Calculated properties

| Crystal | Space group | Case | Functional | Mean atomic volume [Å³/atom] | expt. |
|---|---|---|---|---|---|
| Na2ScInBr6 | R3 | - | r2SCAN | 32 | - |
| Y2Ag2Se3S | Cm | at 4 GPa | PBEsol | 22 | - |
| TaW3 | Immm | +1% biaxial strain in the (001) plane | r2SCAN+SOC | 17 | - |
| AlBN2 | R3m | at 20 GPa | r2SCAN | 8 | - |
| PbSbO2F | P21/m | - | PBEsol | 18 | - |
| rhombohedral antimony | - | -3% biaxial strain in the (10-10) plane | HSE06 | 30 | unstrained Sb (R-3m): volume = 29.96 Å³/atom (4 K, diffraction) |
| YScAu2Ge2 | P3m1 | -0.8% biaxial strain in the (0001) plane | PET-OMat-S (machine-learned potential) | 20 | - |
| Sc2TiNbGe2 | P-4m2 | - | PBEsol | 18 | - |
| CaPdAl6 | P4/mmm | - | r2SCAN | 19 | - |
| dihafnium nitride | R-3m | - | r2SCAN+SOC | 15 | - |
| Pb6SSe5 | C2/m | - | GFN1-xTB (tight binding) | 25 | - |
| Ge2Sn3 | R3m | - | r2SCAN | 30 | - |